cubic Cu4RhMo (F-43m) by r²SCAN → heat of formation 0.12 eV per atom
monoclinic VMgF6 (C2/m), C2/m site ordering, fraction of unlike pairs = 56% by r²SCAN → net spin moment 0.12 μB per atom
CaMnIrGe2 (I-4m2) by r²SCAN → net spin moment 0.58 μB per atom
orthorhombic Zn3CdSe3Te (Imm2) by DD-RSH-CAM → calculated E_g 1.63 eV
monoclinic Ga4PdCo2Ir (C2/m), R-3m ordered phase by PBEsol+DMFT → largest persistent d-electron local moment in the paramagnet 0.551 μB, largest instantaneous d-electron local moment 1.453 μB, quasiparticle mass renormalisation 1.804
Ru7Pt (Fmm2), +1% uniaxial strain along [010] by GFN1-xTB (tight binding) → E(ε) − E(0) 1.756 meV/atom, uniaxial stress σ (positive in tension) 3.034 GPa
monoclinic Ga5InPd4 (Cm), shear strain of +2.25% between the [010] and [100] directions by r²SCAN → avg. NN distance r_NN 2.569 angstrom, shortest center-to-vertex distance in the Ga coordination polyhedron 2.524 angstrom, longest Ga bond length in the first coordination shell 3.170 angstrom
Re3Fe7Ni2Pd2 (P4mm) by SevenNet-0 (machine-learned potential) (remark: doubtful: it relaxed to a cell whose proportions differ from the given one's by over 8%) → isotropic shear modulus μ (Hill approximation) 48.83 GPa, aggregate Young's modulus Y (VRH) 135.6 GPa, elastic constant C11 251.0 GPa, elastic constant C12 149.1 GPa, elastic constant C13 200.5 GPa, elastic constant C33 263.2 GPa
trigonal MnLiK2H6 (P-3m1) by HSE → net spin moment 0.20 μB per atom
rhombohedral MnB2 (R-3m) by r²SCAN → mean atomic volume 7.5 Å³ per atom; vs lab value: MnB2 (P6/mmm): volume = 7.92 Å³/atom (diffraction)
orthorhombic InKS2 (Pna21), (100) biaxial strain, ε = -1% by PET-OMAD-S+D3(BJ) (machine-learned potential) → E(ε) − E(0) 1.168 meV/atom, ⟨σ_∥⟩ (tension positive) -0.735 GPa
rhombohedral RuCa4O6 (R-3c), uniaxial strain ε = -0.8% along [0001] by GGA-PBEsol → mean atomic volume 12.4 Å³ per atom